Calculations on orthorhombic CoFe [Amm2, no. 38] with GGA-PBE yield a magnetic moment of 2.18 μB/atom. Experimentally, CoFe (phase not stated) has a saturation moment per atom of 2.4 μB (293 K).
Calculations on Fe3PtNi8 [Pmmm] (-1.5% biaxial strain in the (100) plane) with GGA-PBEsol yield a magnetic moment of 1.17 μB/atom.
With GGA-PBEsol, we obtain for orthorhombic Gd₃La₃Ga₂O₁₀ [Fmm2, no. 42] a magnetic moment of 1.17 μB/atom.
Calculations on VMnNi6 [Pmm2] (+1.5% shear strain between [010] and [100]) with GGA-PBEsol yield a magnetic moment of 0.45 μB/atom.
Calculations on TiCrN2 [P4/mmm] with GGA-PBEsol yield a magnetic moment of 0.60 μB/atom.
Calculations on ilmenite TiFeO3 [R-3] with PBE+U yield a magnetic moment of 0.80 μB/atom.
With GGA-PBE, we obtain for tetragonal Mn₂CoNi [P4/mmm, no. 123] a magnetic moment of 2.21 μB/atom.
Calculations on hexagonal MnPtGe [P6₃/mmc, no. 194] (FM ordering) with DFT-LDA yield a magnetic moment of 1.17 μB/atom. When MnPtGe (P-62c) is measured, the saturation moment per atom is 1.1 μB (powder, 1.8 K, SQUID magnetometry).
Calculations on monoclinic PtFe₃ [P2/m, no. 10] with GGA-PBE yield a magnetic moment of 2.15 μB/atom. Experimentally, PtFe3 (Cu3Au (L1_2) type, ordered, Pm-3m) has a saturation moment per atom of 2.2 μB (extrapolated to 0 K, magnetization).
Calculations on antifluorite potassium hexabromorhenate(IV) (-2% (111) biaxial strain) with optB86b-vdW (remark: not the ground state) yield a magnetic moment of 0.33 μB/atom.
Calculations on monoclinic AgCuMn₂As₂ [Pm, no. 6] (+1.5% [100] uniaxial strain) with GGA-PBE yield a magnetic moment of 0.00 μB/atom.
Calculations on C14 TiFe₂ (-1.6% (0001) biaxial strain) with r2SCAN meta-GGA (remark: doubtful) yield a magnetic moment of 0.99 μB/atom.
With HSE06 hybrid DFT, we obtain for Sr2TiRuO6 [P4/mmm] (at 2 GPa) (remark: doubtful) a magnetic moment of 0.20 μB/atom.
With GGA-PBEsol, we obtain for orthorhombic Fe₃Co₂Ni [Cmmm, no. 65] (-1.5% [100] uniaxial strain) a magnetic moment of 1.99 μB/atom.
With PBEsol+U, we obtain for Co2WMoO8 [P2] (-1.2% uniaxial strain along [100]) a magnetic moment of 0.50 μB/atom.
Calculations on cubic La₂MnFeO₆ [Fm3̄m, no. 225] with GGA-PBEsol yield a magnetic moment of 0.70 μB/atom.
With GGA-PBE, we obtain for Na2CoSnO4 [C2/m] (+2% biaxial strain in the (001) plane, other dimensions held) a magnetic moment of 0.38 μB/atom.
Calculations on Mn6InSn [P-6m2] with DFT-LDA (remark: not the ground state) yield a magnetic moment of 1.09 μB/atom.
With GGA-PBEsol, we obtain for GdScTe2 [R-3m] a magnetic moment of 1.69 μB/atom.
Calculations on tetragonal MnAu₂ [I4/mmm, no. 139] with GGA-PBEsol yield a magnetic moment of 1.33 μB/atom. As measured, it has a saturation moment per atom of 1.16 μB (tetragonal, in a saturating field, field-induced ferromagnetic state, extrapolated to infinite field and 0 K, magnetization).
With r2SCAN meta-GGA, we obtain for tetragonal SrCoCO₂ [P4/mmm, no. 123] a magnetic moment of 0.13 μB/atom.
With SCAN, we obtain for PtNi5 [Pmmm] (-3% uniaxial strain along [001]) a magnetic moment of 0.72 μB/atom.
With revPBE, we obtain for monoclinic Hf₂WTiO₈ [Pm, no. 6] (-0.8% (001) biaxial strain) a magnetic moment of 0.07 μB/atom.
Calculations on shandite-type Co₃Sn₂S₂ (FM ordering) with GGA-PBEsol yield a magnetic moment of 0.13 μB/atom. Measurements on Co3Sn2S2 (R-3m) find a saturation moment per atom of 0.1314 μB (single crystal, magnetisation).
With GGA-PBE, we obtain for rhombohedral Co₃Pt₃Fe₂ [R3m, no. 160] a magnetic moment of 1.49 μB/atom.
With HSE06+D3(BJ)-ATM, we obtain for LaSc2RuO6 [R3] (+6.75% shear strain between [0001] and [1-100]) a magnetic moment of 0.10 μB/atom.
With PBE+U, we obtain for rhombohedral P₂FeGaO₆ [R3m, no. 160] a magnetic moment of 0.50 μB/atom.
With r2SCAN meta-GGA, we obtain for CoAg3 [Cmmm] a magnetic moment of 0.47 μB/atom.
With GGA-PBE, we obtain for orthorhombic Rh₂Co₄Ni [Imm2, no. 44] (under biaxial strain of -2.4% in the (100) plane, other dimensions fixed) a magnetic moment of 1.08 μB/atom.
With r2SCAN meta-GGA, we obtain for cubic lanthanum cobalt oxide (remark: doubtful) a magnetic moment of 0.32 μB/atom. Experimentally, LaCoO3 (phase not stated) has a saturation moment per atom of 0.12 μB (10 K, tensile-strained epitaxial film on LSAT(110), magnetization curve).
Calculations on triclinic Mg₄Ni₆SbO₁₂ [P1, no. 1] with PBE+U yield a magnetic moment of 0.04 μB/atom.
Calculations on orthorhombic Mn₂AlC₂ [Cmmm, no. 65] with GGA-PBE yield a magnetic moment of 0.21 μB/atom.